DFT results

| crystal | symmetry | functional | volume [Å3/atom] | lab value |
|---|---|---|---|---|
| InAl2NP2 | I-4m2 | MACE-MPA-0+D3(BJ) (machine-learned potential) | 17.6 | - |
| WYAs$_3$ | P2$_1$/m, no. 11 | MACE-MPA-0 (machine-learned potential) | 30.1 | - |
| CoMo$_5$Ta$_6$ | Immm, no. 71 | r2SCAN+rVV10 | 16.1 | - |
| wurtzite SiC | - | DFT-HSE06 | 10.3 | volume = 10.34 Å³/atom (diffraction) |
| NbRuC | P4/nmm | DFT-r2SCAN | 12.3 | - |
| Fe2Pt2Cu3Ni3 | Pm | EAM (force field) | 12.0 | - |
| MgRuO4 | P2/c | DFT-r2SCAN | 10.6 | - |
| CuAg$_8$ | P$\bar{3}$1m, no. 162 | DFT-PBEsol | 16.1 | - |